First-principles data

Mg$_2$Ge$_2$PBi$_2$As [C2] by PBEsol → polycrystalline transverse sound velocity 1.784 km s⁻¹, θ$_D$ from elastic constants 196.6 K
ZrNi$_6$Al [P4/mmm], P = 16 GPa by AM05 → theoretical band gap 0.00 eV
BaCa2ZnO4 [Cmmm] by r²SCAN+D4 → m$_h$* (harmonic average over directions) 0.867 m_0
Li$_2$InGaSeTe$_3$ [P1], P = 6 GPa by PET-OMat-S (machine-learned potential) (remark: without LO-TO splitting) → highest phonon wavenumber at q = 0 (without LO–TO splitting) 364 cm^-1
NbPd2 [Immm], at 6 GPa by LDA (remark: without LO-TO splitting) → highest phonon wavenumber at q = 0 (without LO–TO splitting) 220 cm^-1
AsSCl [P6$_3$mc] by rev-vdW-DF2 → lowest optical phonon frequency at Γ (imaginary shown as negative) 27.45 cm^-1
Cu$_3$SbTeS$_3$ [R3m] by SevenNet-0 (machine-learned potential) → VRH shear modulus G 7.28 GPa, Young's modulus (Voigt–Reuss–Hill average) 20.95 GPa, highest Γ-point phonon frequency of the simulation cell 251.3 cm^-1, enthalpy of mixing ΔH$_{mix}$ from the P$\bar{4}$3m end members Cu$_3$SbS$_4$ and Cu$_3$SbTe$_4$ 22.52 meV atom⁻¹, Poisson's ratio ν$_H$ in the Hill approximation 0.439, longitudinal wave velocity of the polycrystalline aggregate 3.635 km s⁻¹
In$_2$SbTe [P4/mmm] by PET-OMAD-S (machine-learned potential) → lowest optical phonon frequency at Γ (imaginary shown as negative) 15.40 cm^-1
Hf$_2$Zr$_3$TiN$_6$ [P$\bar{6}$2m] by PBEsol → enthalpy of formation -1.84 eV per atom
Mg$_4$IrCuGe$_2$ [P$\bar{6}$m2] by r²SCAN+SOC → average volume per atom 17.2 A^3/atom
AuGa [Pnma] by r2SCAN (remark: without LO-TO splitting) → highest phonon wavenumber at q = 0 (without LO–TO splitting) 201 cm^-1
CuGaGe$_2$O$_6$ [R3] by r2SCAN → lowest optical phonon frequency at Γ (imaginary shown as negative) 101.0 cm^-1
RbPbSbCl$_6$ [P312] by LDA (remark: doubtful: it relaxed to a cell whose proportions differ from the given one's by over 8%) → enthalpy of formation -1.35 eV per atom
HfTa$_3$In$_8$ [I4/mmm] by HSE03 → mean density of states in a window of roughly ±0.4 eV centred on E$_F$ 0.382 states/eV per atom
Ca2MgZn3 [R-3m] by PET-MAD-S 1.6 (machine-learned potential) → lowest optical phonon frequency at Γ (imaginary shown as negative) 80.05 cm^-1
MgTiO3 [Cmc21] by r2SCAN → average ε$_∞$ 4.860, orientationally averaged refractive index in the long-wavelength limit 2.204 [lab value: MgTiO3 (geikielite (hexagonal), R-3): refractive index = 2.19 (mean index)]
ZrTeSeCl$_2$ [Cm] by rev-vdW-DF2 → enthalpy of formation -1.35 eV per atom
Na$_2$AgAsS$_4$ [I$\bar{4}$] by PBEsol → average volume per atom 22.6 A^3/atom
CdSnSeTe [R-3m] by HSE06 → theoretical band gap 0.00 eV
Dy$_4$Ni$_4$BiSb$_3$ [P$\bar{4}$3m] by r2SCAN → net magnetization 1.64 μ_B/atom
MoW$_3$Se$_8$ [P$\bar{6}$m2] by r²SCAN+rVV10 → average volume per atom 22.6 A^3/atom
BaCaPI [R3m] by r2SCAN → mass density 3.978 g cm⁻³, average distance from each atom to its closest neighbor 3.108 angstrom, unit-cell parameter a 4.518 angstrom, lattice parameter c 23.76 angstrom, mean distance d$_{avg}$ of the 6 nearest atoms from the I site 3.561 angstrom
hexagonal tungsten monocarbide [P$\bar{6}$m2], under biaxial strain of +1.5% in the (11$\bar{2}$0) plane by HSE06 → average volume per atom 10.5 A^3/atom [lab value: unstrained WC (P-6m2): volume = 10.38 Å³/atom (diffraction)]
AgAsSnS$_4$ [Imma] by PBEsol → enthalpy of formation -0.27 eV per atom
Ga$_3$Al$_2$AsSb$_4$ [Imm2], ε_[010] = +0.75%, uniaxial by r²SCAN-L → E(ε) − E(0) 0.792 meV atom⁻¹, uniaxial stress (+ tensile, − compressive) 0.642 GPa
Sr2ScNbO6 [R-3], on the lattice of Sr2ScBiO6 by HSE06 (remark: without LO-TO splitting) → highest phonon wavenumber at q = 0 (without LO–TO splitting) 787 cm^-1
Al$_2$PSb [R3m], under biaxial strain of -4.5% in the (10$\bar{1}$0) plane by PBEsol → average volume per atom 23.2 A^3/atom
PbCdSn$_2$S$_4$ [C2/m] by PBEsol → θ$_D$ from elastic constants 237.7 K
K2CdSnBr6 [R3] by PBEsol → second-order elastic constant C$_{13}$ 19.42 GPa, second-order elastic constant C$_{33}$ 24.55 GPa, second-order elastic constant C$_{44}$ 8.23 GPa, Poisson's ratio ν$_H$ in the Hill approximation 0.372, longitudinal wave velocity of the polycrystalline aggregate 2.897 km s⁻¹, polycrystalline transverse sound velocity 1.309 km s⁻¹
LaMo$_2$Si$_2$C [P4/mmm] by PBEsol (remark: without LO-TO splitting) → highest phonon wavenumber at q = 0 (without LO–TO splitting) 551 cm^-1
In2GaAlSb4 [Amm2] by LDA → VRH shear modulus G 26.33 GPa, Young's modulus (Voigt–Reuss–Hill average) 67.26 GPa, Poisson's ratio ν$_H$ in the Hill approximation 0.277, estimated Vickers hardness (empirical correlation) 3.975 GPa, longitudinal wave velocity of the polycrystalline aggregate 3.950 km s⁻¹, polycrystalline transverse sound velocity 2.192 km s⁻¹
MoCo5 [P-62m] by r2SCAN (remark: doubtful) → average volume per atom 11.3 A^3/atom